Simulation summary

## beta-trisilicon tetranitride (P6_3/m, hexagonal), +2% [0001] uniaxial strain
DFT (LDA) results
atomic volume: 10.4 A^3/atom
measured: unstrained Si3N4 (P63/m): volume 10.39 Å³/atom (200 K, diffraction)

## In2Ga3AlN6 (Pm, monoclinic)
PET-OMat-S (machine-learned potential) results
atomic volume: 13.0 A^3/atom

## In2B2N3As (Cm, monoclinic), pressure: 2.5 GPa
DFT-PBE results
atomic volume: 12.7 A^3/atom

## L10 NiFe (P4/mmm, tetragonal)
DFT-PBE results
atomic volume: 11.4 A^3/atom
measured: volume 11.49 Å³/atom (diffraction)

## SiGe (P6_3/mmc, hexagonal), +1.2% [11-20] uniaxial strain
GFN1-xTB (tight binding) results
atomic volume: 23.3 A^3/atom

## PdPb2 (I4/mcm, tetragonal), +3% [001] uniaxial strain
DFT-r2SCAN results
atomic volume: 24.0 A^3/atom
measured: unstrained PdPb2 (I4/mcm): volume 22.95 Å³/atom (diffraction)

## Ca2TiSnO6 (Pmm2, orthorhombic)
rigid-ion Morse (force field) results
remark: doubtful
atomic volume: 12.2 A^3/atom

## Cd4SeTe3 (P3m1)
DFT-r2SCAN results
atomic volume: 33.6 A^3/atom

## Ba2TiSnO6 (P4/mmm, tetragonal), pressure: 6 GPa
DFT-PBE results
atomic volume: 13.3 A^3/atom

## In2GaP2As (Imm2, orthorhombic), +1.5% (001) biaxial strain
PET-MAD-S 1.6+D3(BJ) (machine-learned potential) results
atomic volume: 24.7 A^3/atom

## TiMo3S8 (P-6m2)
r2SCAN+D3(BJ) results
atomic volume: 18.1 A^3/atom

## B2CS (R3m), -2.4% biaxial strain in the (11-20) plane
PET-MAD-S 1.6 (machine-learned potential) results
atomic volume: 8.7 A^3/atom